First-principles data

HfNbTi<sub>2</sub>O<sub>8</sub> [Pmmm, orthorhombic] (biaxially strained by -1.2% in the (001) plane) was studied in r²SCAN, where its V/N equals 11.1 A^3/atom.
CsCl-type ScRu (uniaxial [001] strain of -2.4%) was studied in r²SCAN, where its electronic density of states near the Fermi level (within about 0.2 eV) equals 0.834 states/eV per atom and its average band velocity magnitude at E<sub>F</sub> equals 5.567 10⁵ m/s.
Within GGA-PBE, δ-FeSe is found to have a ΔH<sub>f</sub> of -0.09 eV atom⁻¹. When it is measured, the formation enthalpy is -75 kJ/mol, or -0.39 eV/atom (NiAs type, 298 K).
Within GGA-PBEsol, Th<sub>2</sub>Ge [I4/mcm, tetragonal] is found to have an electronic density of states near the Fermi level (within about 0.2 eV) of 0.731 states/eV per atom.
Sr<sub>3</sub>Hf<sub>3</sub>Al<sub>16</sub> [C2/m, monoclinic] was studied in GGA-PBE, where its distance from aluminum to the closest atom in its first coordination shell equals 2.546 angstrom and its longest Al bond length in the first coordination shell equals 3.337 angstrom.
Within SevenNet-l3i5 (machine-learned potential), Co<sub>3</sub>Ni<sub>2</sub>Si<sub>10</sub> [Immm, orthorhombic] is found to have an isotropic shear modulus μ (Hill approximation) of 37.52 GPa, a polycrystalline Young's modulus (Hill) of 105.2 GPa, a polycrystalline Poisson's ratio ν (Hill average) of 0.403, a longitudinal sound velocity v<sub>l</sub> (polycrystalline) of 6.830 km s⁻¹, a shear sound speed (polycrystalline) of 2.759 km s⁻¹ and an elastic Debye temperature θ<sub>D</sub> of 396.5 K.
ScNbO<sub>4</sub> [P-4m2, tetragonal] was studied in r²SCAN, where its theoretical minimum direct energy gap equals 2.610 eV. Experimentally, ScNbO4 (monoclinic wolframite-type, P2/c) has a band gap of 4.8 eV (powder, UV-vis diffuse reflectance).
GeSn<sub>2</sub>N<sub>4</sub> [P2<sub>1</sub>/m, monoclinic] (+2% [001] uniaxial strain, lateral dimensions fixed) was studied in AM05, where its strain-induced change in total energy equals 3.494 meV atom⁻¹ and its applied uniaxial stress (σ > 0 for tension) equals 3.595 GPa.